Calculated properties

CuPS [Pnma]
functional: HSE
theoretical minimum direct energy gap: 0.73 eV

ScFeZn4O7 [P3m1]
functional: r²SCAN+U
largest atomic magnetic moment: 3.75 μ_B
saturation magnetisation μ_0M_s: 0.00 T
lowest energy among non-FM spin configurations, referenced to FM: -240.9 meV per magnetic atom

TlAg3Cs2P2 [R-3m]
functional: r²SCAN+rVV10
atomic volume: 29.4 Å3/atom

PbAg2O2 [C2/c]
functional: HSE
theoretical minimum direct energy gap: 2.65 eV

Au2AsPO6 [Cm]
functional: HSE
magnetic moment: 0.00 Bohr magnetons per atom

LaNi2Zn [R-3m]
functional: r²SCAN
K_0: 105 GPa

CsAgTe2 [P4/nmm]
functional: r²SCAN+rVV10
formation enthalpy: -0.60 eV atom⁻¹

V2Sr7H2O9 [Immm], double counting: following, kelvin: 600
functional: PBEsol+DMFT at 600 K
minimum of the magnetic-ion character at the VBM and at the CBM (DMFT, 0 if gapless or if the gap is set by a wide band): 0.0 %

K2Mo3S13 [Cm]
functional: r²SCAN
magnetic moment: 0.00 Bohr magnetons per atom

CuMnF4 [P-1]
functional: r²SCAN+U
formation enthalpy: -2.38 eV atom⁻¹

AlFeMn2 [P4mm]
functional: r²SCAN
theoretical E_g: 0.00 eV

Sr2GeN2 [Cmce]
functional: r²SCAN
formation enthalpy: -0.81 eV atom⁻¹

LaMnNi4 [Cccm]
functional: r²SCAN
remark: the magnetic order is undecided
largest atomic magnetic moment: 3.62 μ_B
saturation magnetisation μ_0M_s: 0.66 T
magnitude of the spin polarisation P at the Fermi energy: 35 %
lowest energy among non-FM spin configurations, referenced to FM: 1 meV per magnetic atom
measured: LaMnNi4 (alloy, P6/mmm): ordered moment = 3.25 μB (for Mn, 30 K, neutron powder diffraction)

Si [Im-3m]
functional: r²SCAN
magnetic moment: 0.00 Bohr magnetons per atom

OsKF6 [R-3]
functional: r²SCAN+rVV10
degree of spin polarisation of a current flowing in the best direction: 0.0 %
maximum altermagnetic spin splitting: 0.00 eV
avg. altermagnetic splitting ΔE_avg: 0.000 eV

Zn3Cu5Gd4 [Pm]
functional: GGA-PBE
crystal density: 8.27 g/cc
formation energy ΔE_cp relative to the most competing phases: 2 meV/atom
atomisation energy per atom: 3.28 eV atom⁻¹
N(E_F): 0.66 per eV per atom